compound & symmetry & case & functional & V/N [Å³ per atom] & observed \\
\hline
Rb2HfF6 & P-3m1 & - & RPBE & 20.1 & volume = 17.43 Å³/atom (diffraction) \\
Mn2FePtNi12 & Pmmm & +2% biaxial strain in the (010) plane & MACE-MPA-0 (machine-learned potential) & 11.8 & - \\
Sb5Sn & R32 & - & PBEsol & 26.5 & - \\
Sc2InB2N5 & Immm & at 6 GPa & PET-MAD-S 1.6 (machine-learned potential) & 9.7 & - \\
ilmenite-type SnMnO3 & - & P = 2.5 GPa & rigid-ion Morse (force field) & 11.9 & SnMnO3 (R-3) at ambient pressure: volume = 12.02 Å³/atom (diffraction) \\
In2Ga5P7 & R3m & (0001) plane strained biaxially by +1.5% & GFN1-xTB (tight binding) & 23.8 & - \\
Ga8PAs6Sb & Pmm2 & - & PET-OMAD-S (machine-learned potential) & 23.0 & - \\
B3 TiC & - & - & PET-OMat-S (machine-learned potential) & 13.3 & TiC (Fm-3m): volume = 10.13 Å³/atom (diffraction) \\